Q: What does r2SCAN+rVV10 give for Ti3ZnN (Cmcm)?
A: The K<sub>0</sub> is 164 GPa.

Task: estimate the r2SCAN meta-GGA result for Sr3GaN3 (P63/m).
Answer: K<sub>0</sub> 67 GPa

Q: What does r2SCAN meta-GGA give for rhombohedral Mg<sub>2</sub>Cu<sub>3</sub>AsO<sub>6</sub> (R-3c, no. 167)?
A: The K<sub>0</sub> is 143 GPa.

Q: What does r2SCAN+rVV10 give for tetragonal GaAu<sub>3</sub>Ag<sub>4</sub> (I4/mmm, no. 139)?
A: The K<sub>0</sub> is 128 GPa.

Task: estimate the r2SCAN+rVV10 result for orthorhombic BiRhNa (Pnma, no. 62).
Answer: K<sub>0</sub> 69 GPa

Task: estimate the r2SCAN meta-GGA result for tetragonal Ag<sub>4</sub>Hf<sub>3</sub> (I4/mmm, no. 139).
Answer: K<sub>0</sub> 130 GPa

Q: What does r2SCAN+rVV10 give for monoclinic In<sub>3</sub>BiS<sub>6</sub> (P2<sub>1</sub>/m, no. 11)?
A: The K<sub>0</sub> is 39 GPa.

Task: estimate the r2SCAN+rVV10 result for cubic Ni<sub>5</sub>Se<sub>8</sub> (F-43m, no. 216).
Answer: K<sub>0</sub> 75 GPa

Q: What does r2SCAN meta-GGA give for trigonal InBiTeO<sub>6</sub> (P312, no. 149)?
A: The K<sub>0</sub> is 138 GPa.

Task: estimate the r2SCAN+rVV10 result for tetragonal CuCaN (P4/mmm, no. 123).
Answer: K<sub>0</sub> 103 GPa

Task: estimate the r2SCAN+rVV10 result for rhombohedral ordered Ba<sub>0.8</sub>Sr<sub>0.2</sub>O (R-3m, no. 166).
Answer: K<sub>0</sub> 82 GPa

Task: estimate the r2SCAN meta-GGA result for YCu6O8Cl (Fm-3m).
Answer: K<sub>0</sub> 157 GPa

Task: estimate the r2SCAN+rVV10 result for pretulite (scandium phosphate).
Answer: K<sub>0</sub> 178 GPa

Q: What does r2SCAN meta-GGA give for rhombohedral TlTi<sub>5</sub> (R32, no. 155)?
A: The K<sub>0</sub> is 116 GPa.

Task: estimate the r2SCAN meta-GGA result for cubic TlTi<sub>3</sub>C (Pm-3m, no. 221).
Answer: K<sub>0</sub> 155 GPa

Task: estimate the r2SCAN+rVV10 result for BaZnSbF (P4/nmm).
Answer: K<sub>0</sub> 49 GPa

Task: estimate the r2SCAN meta-GGA result for orthorhombic Ga<sub>8</sub>SiO<sub>14</sub> (Pmc2<sub>1</sub>, no. 26).
Answer: K<sub>0</sub> 95 GPa

Q: What does r2SCAN meta-GGA give for hexagonal Gd<sub>2</sub>CI (P6<sub>3</sub>/mmc, no. 194)?
A: The K<sub>0</sub> is 67 GPa.

Task: estimate the r2SCAN meta-GGA result for CuPt-type In<sub>0.5</sub>Ga<sub>0.5</sub>P.
Answer: K<sub>0</sub> 75 GPa

Task: estimate the r2SCAN+rVV10 result for orthorhombic Mg<sub>3</sub>TeSe<sub>2</sub> (Cmc2<sub>1</sub>, no. 36).
Answer: K<sub>0</sub> 46 GPa

Q: What does r2SCAN+rVV10 give for CdZnTe2 (I-42d)?
A: The K<sub>0</sub> is 47 GPa.

Q: What does r2SCAN+rVV10 give for orthorhombic SnIr<sub>2</sub>Y<sub>2</sub> (Immm, no. 71)?
A: The K<sub>0</sub> is 132 GPa.

Task: estimate the r2SCAN meta-GGA result for tetragonal Ga<sub>2</sub>Ir<sub>2</sub>Y (P4/nmm, no. 129).
Answer: K<sub>0</sub> 155 GPa

Measurements on CePt3B (P4mm) find a bulk modulus of 155 GPa (synchrotron powder XRD in a diamond anvil cell with He).
Q: What does r2SCAN meta-GGA give for CePt3B (P4mm)?
A: The K<sub>0</sub> is 177 GPa.

Task: estimate the r2SCAN meta-GGA result for monoclinic Hf<sub>4</sub>C<sub>3</sub> (C2/m, no. 12).
Answer: K<sub>0</sub> 194 GPa

Task: estimate the r2SCAN+U result for orthorhombic SrCuPO<sub>4</sub>F (P2<sub>1</sub>2<sub>1</sub>2<sub>1</sub>, no. 19).
Answer: K<sub>0</sub> 89 GPa

Task: estimate the r2SCAN+rVV10 result for hexagonal Mn<sub>2</sub>Ba<sub>2</sub>Sb<sub>2</sub>O (P6<sub>3</sub>/mmc, no. 194).
Answer: K<sub>0</sub> 49 GPa

Task: estimate the r2SCAN meta-GGA result for tetragonal SnIn<sub>2</sub>ZnP<sub>4</sub> (I-4, no. 82).
Answer: K<sub>0</sub> 71 GPa

Task: estimate the r2SCAN meta-GGA result for Tl2SnCl6 (Fm-3m).
Answer: K<sub>0</sub> 18 GPa

Task: estimate the r2SCAN meta-GGA result for LaGdO2 (R-3m).
Answer: K<sub>0</sub> 123 GPa

Task: estimate the r2SCAN+rVV10 result for tetragonal CoTi<sub>4</sub>Sb<sub>2</sub> (I4/mcm, no. 140).
Answer: K<sub>0</sub> 99 GPa

Task: estimate the r2SCAN+rVV10 result for monoclinic HgCu<sub>2</sub>GeTe<sub>2</sub>Se<sub>2</sub> (C2, no. 5).
Answer: K<sub>0</sub> 60 GPa